Simulation summary

crystal	space group	case	experiment	method	remark	result
Ba2HfZrO6	P4/mmm, No. 123	-	-	r2SCAN0	-	calculated widest DOS gap near the Fermi level EF 6.011 eV; calculated HOMO-LUMO gap 6.011 eV
Zn2SSe	P3m1, No. 156	Cd_Zn defect (next to 3 S and 1 Se), 1/18 substitution	-	PBE0@PBE	-	calculated widest DOS gap near the Fermi level EF 3.337 eV; calculated HOMO-LUMO gap 3.337 eV
zinc-blende boron phosphide	-	neutral B_P defect, 54-site supercell	undoped BP (F-43m): band gap 2.1 eV	DFT (PBEsol)	-	calculated widest DOS gap near the Fermi level EF 0.931 eV; calculated HOMO-LUMO gap 0.000 eV
MgZnSi2O6	R3, No. 146	neutral V_O defect (next to 1 Mg and 2 Si), 40-site supercell	-	DFT (PBEsol)	-	calculated widest DOS gap near the Fermi level EF 2.900 eV; calculated HOMO-LUMO gap 2.900 eV
Sn2S3Se	P3m1	neutral Se vacancy, 24-atom cell	-	HSE06@PBE	-	calculated widest DOS gap near the Fermi level EF 0.709 eV; calculated HOMO-LUMO gap 0.709 eV
HfZrO4	I41/a	neutral O vacancy, 24-atom cell	-	hybrid DFT (HSE06)	-	calculated widest DOS gap near the Fermi level EF 3.215 eV; calculated HOMO-LUMO gap 1.918 eV
Ga3AlO6	Cm, No. 8	Si_Ga defect (site 3 of 3), 1/9 substitution	Al0.5Ga1.5O3 (alloy, monoclinic beta, C2/m): band gap 5.15 eV (film, XPS energy loss onset)	DFT (PBEsol)	-	calculated widest DOS gap near the Fermi level EF 2.565 eV; calculated HOMO-LUMO gap 0.000 eV
ZnSiN2 (zinc silicon nitride)	P3m1, No. 156	biaxially strained by -0.75% in the ordered crystal's own (0001) plane	-	PBEsol0	-	calculated widest DOS gap near the Fermi level EF 2.800 eV; calculated HOMO-LUMO gap 2.800 eV
Mg2SnGeO6	R3, No. 146	neutral V_Sn defect, 40-site supercell	-	revPBE+D3	-	calculated widest DOS gap near the Fermi level EF 2.586 eV; calculated HOMO-LUMO gap 0.000 eV
GeSi5	Cmc2_1, No. 36	neutral Si_Ge defect, 36-site supercell	-	DFT (PBE)	-	calculated widest DOS gap near the Fermi level EF 0.466 eV; calculated HOMO-LUMO gap 0.466 eV
KNaMg2F6	P4/mmm, No. 123	-	-	DFT (r2SCAN)	-	calculated widest DOS gap near the Fermi level EF 7.605 eV; calculated HOMO-LUMO gap 7.605 eV
ZrPdSn	F-43m, No. 216	-	-	LAK	-	calculated widest DOS gap near the Fermi level EF 0.693 eV; calculated HOMO-LUMO gap 0.693 eV
alpha-lithium nitridoborate	-	zinc incorporated on the boron sublattice, 1 in 4	-	HSEsol	-	calculated widest DOS gap near the Fermi level EF 3.438 eV; calculated HOMO-LUMO gap 0.000 eV
ZnAl2O4	Cmcm	-	-	DFT (PBEsol)	-	calculated widest DOS gap near the Fermi level EF 3.457 eV; calculated HOMO-LUMO gap 3.457 eV
Mg3InGaO6	R3m, No. 160	-	-	DFT (PBE)	-	calculated widest DOS gap near the Fermi level EF 2.219 eV; calculated HOMO-LUMO gap 2.219 eV
defect chalcopyrite CdAl2S4	I-4	Si substituting for Al (site 1 of 2), 10% Si	undoped CdAl2S4 (tetragonal, I-4): band gap 4.2 eV (approximate)	DFT (PBEsol)	-	calculated widest DOS gap near the Fermi level EF 2.626 eV; calculated HOMO-LUMO gap 0.000 eV
MgZnO2	P3m1, No. 156	Cu_Zn defect (site 1 of 2), 1/8 substitution	Mg0.5Zn0.5O (alloy): band gap 4.5 eV (film)	RPBE	-	calculated widest DOS gap near the Fermi level EF 1.141 eV; calculated HOMO-LUMO gap 0.000 eV
WMo3S8	P-6m2, No. 187	Re_Mo defect (site 2 of 2), 1/12 substitution	-	PBE+D3(BJ)	-	calculated widest DOS gap near the Fermi level EF 0.405 eV; calculated HOMO-LUMO gap 0.000 eV
BaNa2S2	P-3m1, No. 164	P_S defect, 1/12 substitution	-	DFT (r2SCAN)	doubtful	calculated widest DOS gap near the Fermi level EF 2.587 eV; calculated HOMO-LUMO gap 0.000 eV
InGa3Se3S	P3m1, No. 156	-	-	PBE0	-	calculated widest DOS gap near the Fermi level EF 2.095 eV; calculated HOMO-LUMO gap 2.095 eV
MgZn3Te4	P-43m	-	MgZn3Te4 (alloy, F-43m): band gap 2.4 eV (UV-vis-NIR transmittance)	r2SCAN+D3(BJ)	-	calculated widest DOS gap near the Fermi level EF 1.780 eV; calculated HOMO-LUMO gap 1.780 eV
2H-molybdenum disulphide	-	neutral Mo_S defect, 24-site supercell	-	hybrid DFT (HSE06)	-	calculated widest DOS gap near the Fermi level EF 1.096 eV; calculated HOMO-LUMO gap 1.096 eV; maximum site-projected spin moment 2.126 Bohr magnetons
Al2S3	R-3c	neutral S-on-Al antisite, 30-atom cell	undoped Al2S3 (α, P61): band gap 4.1 eV (300 K)	revPBE	doubtful	calculated widest DOS gap near the Fermi level EF 0.488 eV
Ga5Al3Se8	P3m1, No. 156	Sn_Al defect (site 3 of 3), 1/9 substitution	-	PBE+D3(BJ)	doubtful	calculated widest DOS gap near the Fermi level EF 0.740 eV
KMgSb	P6_3mc, No. 186	Te_Sb defect, 1/8 substitution	-	DFT (PBEsol)	-	calculated widest DOS gap near the Fermi level EF 0.280 eV; calculated HOMO-LUMO gap 0.000 eV
Mo2SBr2	Cmcm, No. 63	-	band gap 1.64 eV (single crystal, 298 K, cleaved surface, p-type, scanning tunneling spectroscopy)	DFT-LDA	-	calculated widest DOS gap near the Fermi level EF 0.922 eV; calculated HOMO-LUMO gap 0.922 eV
Al4TaNb3O16	Immm, No. 71	neutral Nb_Al defect (site 2 of 2), 24-site supercell	-	LAK	-	calculated widest DOS gap near the Fermi level EF 1.819 eV; calculated HOMO-LUMO gap 0.625 eV
Sc3In2N5	C2/m, No. 12	Ca_Sc defect (site 1 of 2), 1/9 substitution	-	revTPSS	-	calculated widest DOS gap near the Fermi level EF 1.550 eV; calculated HOMO-LUMO gap 0.000 eV
K2Pb2Si2O7	P-3, No. 147	P_O defect (2-fold site), 1/14 substitution	-	HSEsol	doubtful	calculated widest DOS gap near the Fermi level EF 1.545 eV; M_tot per cell 0.333 Bohr magnetons; maximum site-projected spin moment 0.122 Bohr magnetons
GeSiC2	P-4m2, No. 115	-	-	hybrid DFT (HSE06)	-	calculated widest DOS gap near the Fermi level EF 2.323 eV; calculated HOMO-LUMO gap 2.323 eV
GaAl4P5	Imm2, No. 44	neutral V_P defect (next to 3 Al and 1 Ga), 30-site supercell	-	DFT (PBE)	doubtful: the moment doesn't fit the electron count, so bands are partly filled on this k-mesh	calculated widest DOS gap near the Fermi level EF 0.740 eV; calculated HOMO-LUMO gap 0.000 eV
MgHgSe2	Cm, No. 8	neutral V_Hg defect, +2% biaxial strain in the (10-10) plane (cubic {211}), 36-atom supercell	-	DFT (PBE)	-	calculated widest DOS gap near the Fermi level EF 0.601 eV; calculated HOMO-LUMO gap 0.000 eV